Simulation summary

Pr2PdZn16(01-11) surface in R3m was studied in r²SCAN, where its E_surf equals 1.2 J/m2. Sc4CoZn3 in P4/mmm was studied in r²SCAN, where its cell volume per atom equals 18 Å³/atom. ordered Sn0.25Ge0.75(001) surface in P-4m2 was studied in r2SCAN+rVV10, where its E_surf equals 1.1 J/m2. Within r²SCAN, the (010) surface of CaLa7Ta8O8N16 in P1 is found to have an E_surf of 1.6 J/m2. KSrVO4 in P212121 (without spin polarization) was studied in r²SCAN, where its modulus of elasticity in shear equals 35.1 GPa and its elastic modulus (E) equals 89 GPa. As measured, GdNi3 (R-3m) has a volume of 14.70 Å³/atom (diffraction). Within r²SCAN, GdNi3 in R-3m is found to have a cell volume per atom of 14 Å³/atom. Within BEEF-vdW, on RPBE's structures, the (0001) surface of Ti4VSi3 in P-31m (slab: large) is found to have an adsorption energy ΔE_H calculated with the BEEF-vdW functional of -1.29 eV, a BEEF-vdW-computed energy of adsorption for OH of -2.38 eV and a ΔE_H* − ΔE_OH* (BEEF-vdW) of 1.09 eV. Interstitial Ne in Sr2Pt7Ga12 in P-6 was studied in r²SCAN (remark: with the framework broken), where its single-atom neon binding energy in the host equals -2.06 eV.